Simulation summary

NaYTiO4 in Pnma by DFT-r2SCAN => magnetic moment 0.00 μ_B/atom
colquiriite-type LiCaGaF6 by DFT-r2SCAN => magnetic moment 0.00 μ_B/atom
orthorhombic IrSi (iridium monosilicide) in Cmcm, no. 63 by DFT-PBE => magnetic moment 0.00 μ_B/atom
orthorhombic Cu2ZnSiSe4 (copper zinc silicon selenide) in Pnma, no. 62 by r2SCAN+rVV10 => magnetic moment 0.00 μ_B/atom
YCo3B2 in P6/mmm by DFT-r2SCAN => magnetic moment 0.00 μ_B/atom
triclinic Al2GeSe4 in P1, no. 1 by r2SCAN+rVV10 => magnetic moment 0.00 μ_B/atom
monoclinic Gd3Ni2 in C2/m, no. 12 by DFT-r2SCAN => magnetic moment 4.61 μ_B/atom; vs expt.: net moment = 4.2 μB/atom (at 5 K, by magnetisation, on a polycrystal)
CdCl2 in I-42d by r2SCAN+rVV10 => magnetic moment 0.00 μ_B/atom
triclinic NaBi5Re2O16 in P-1, no. 2 by r2SCAN+rVV10 => magnetic moment 0.00 μ_B/atom
trigonal Ce2N2Te in P-3m1, no. 164 by r2SCAN+rVV10 => magnetic moment 0.00 μ_B/atom
cubic Gd2Ir6C in Fm-3m, no. 225 by DFT-r2SCAN (remark: the magnetic order is undecided) => magnetic moment 0.00 μ_B/atom
HfHgB in P-3m1 by DFT-r2SCAN => magnetic moment 0.00 μ_B/atom